Simulation summary

| formula | space group | case | theory | remark | volume [Å³ per atom] | experiment |
|---|---|---|---|---|---|---|
| C4H10Br2CuN10 | P-1 | - | rVV10 | - | 11 | volume = 11.06 Å³/atom (295 K, diffraction) |
| CdNbF₆ | Fm-3m | - | DFT (LDA) | - | 17 | - |
| alpha-P₃N₅ | C2/c | - | vdW-DF2 | - | 13 | P3N5 (Imm2): volume = 9.25 Å³/atom (diffraction) |
| beta-tridymite SiO2 | P63/mmc | - | Vashishta (force field) | - | 17 | volume = 15.23 Å³/atom (diffraction) |
| TaSi₅C₆ | P-4m2 | - | PET-MAD-S 1.6 (machine-learned potential) | - | 11 | - |
| PbMgSn₃Se₂Te₃ | Amm2 | -0.5% biaxial strain parallel to (001) | PET-OMat-S (machine-learned potential) | - | 30 | - |
| NbCu3Al8 | C222 | at 12 GPa | DFT-r2SCAN | - | 14 | - |
| Hf₃SnSe₇Te | P3m1 | - | r2SCAN+rVV10 | - | 26 | - |
| MgCd₂Te₃ | Cc | - | MACE-MPA-0 (machine-learned potential) | - | 36 | - |
| Ni₃AgSn₂Sb | Cm | at 16 GPa | DFT-r2SCAN | - | 15 | - |
| MnAg₁₀ | C2/m | - | PET-OMat-S (machine-learned potential) | - | 18 | - |
| ZrPt₄Au₄ | I4/mmm | - | PET-OMat-S (machine-learned potential) | - | 17 | - |
| ScTiO₃ | Pmn2₁ | - | DFT-r2SCAN | - | 10 | - |
| W₂Re₂S₃Te₅ | P3m1 | - | r2SCAN+rVV10 | doubtful | 23 | - |
| WHf3S4Se4 | R3m | - | DFT-PBEsol | - | 22 | - |
| Pb₆CdSnSe₈ | P2/m | - | BEEF-vdW | - | 30 | - |
| HfMnCoRh | F-43m | +1% uniaxial strain parallel to [001] | DFT-r2SCAN | - | 15 | - |
| CrCo3S4 | P-43m | +2% biaxial strain in the (001) plane | PET-OMat-S (machine-learned potential) | - | 18 | - |
| CrV₂WN₄ | P-6m2 | P-6m2-type order, 18% pairs of dissimilar atoms | DFT-r2SCAN | - | 9 | - |
| FeCoPd₄Ni₁₀ | C2/m | +1% uniaxial strain parallel to [010] | DFT-r2SCAN | - | 12 | - |
| La₃TiAl₂O₉ | P-3m1 | -3% biaxial strain parallel to (11-20) | DFT-r2SCAN | - | 11 | - |
| Al₂SeSCl₂ | Pm | +2.4% uniaxial strain parallel to [010] | r2SCAN+D3(BJ) | - | 25 | - |
| CoCu₂ | P-3m1 | - | BLYP | - | 12 | - |
| Cr₁₃Sn₃ | Pm-3m | - | DFT-PBEsol | doubtful | 13 | - |
| P2S2Se | Immm | - | DFT-PBEsol | - | 18 | - |
| K2ZrF4Br2 | I4/mmm | - | DFT-HSE06 | - | 25 | - |
| MnCu4S5 | I-4 | - | DFT-PBEsol | - | 17 | - |
| WMoO6 | P4/mmm | - | DFT-r2SCAN | - | 14 | - |
| ordered W₀.₆Mo₀.₄ | Fmmm | +0.75% uniaxial strain parallel to [001] | SevenNet-l3i5 (machine-learned potential) | - | 16 | - |
| Y₂Cu₃Al | R-3m | - | PET-OMat-S (machine-learned potential) | - | 18 | - |
| CdGeI₄ | C2/m | - | rev-vdW-DF2 | - | 36 | - |
| dimorphite (As₄S₃) | Pnma | - | SevenNet-0+D3(BJ) (machine-learned potential) | doubtful: it relaxed to a cell whose proportions differ from the given one's by over 8% | 24 | volume = 26.28 Å³/atom (diffraction) |